Computed values

Compound & Symmetry & System & Functional & Result & expt. \\
\hline
zinc-blende indium arsenide & - & +2% biaxial strain in the (001) plane & r2SCAN+D4 & strain energy E$_{s}$ 5.029 meV atom⁻¹; mean in-plane stress σ$_{∥}$ (positive = tensile) 1.432 GPa & - \\
MoSSe & P$\bar{6}$m2 & +1% uniaxial strain along [0001], other dimensions held & PBE0@PBE & calculated minimum direct band gap 2.179 eV & - \\
Sc$_{3}$In$_{2}$N$_{5}$ & C2/m & - & DFT (PBE) & average In-site bond length (6 nearest neighbors) 2.331 Å & - \\
fcc nickel & - & - & DFT (PBE) & elastic constant C$_{12}$ 162.2 GPa; elastic constant C$_{44}$ 134.1 GPa; maximum atom-resolved spin moment 0.675 μB; polycrystalline Poisson's ratio ν (Hill average) 0.293; aggregate compressional wave velocity V$_{P}$ 6.096 km s⁻¹; transverse wave speed c$_{T}$ in a polycrystalline solid 3.301 km s⁻¹ & C12 147.3 GPa (single crystal, 293 K, adiabatic), C44 124.2 GPa (single crystal, 300 K), ordered moment 0.6 μB (for Ni, reduced to saturation at 0 K), Poisson's ratio 0.31 (293 K), longitudinal speed of sound 5.8 km/s (isotropic material), transverse speed of sound 2.96 km/s (293 K, isotropic solid) \\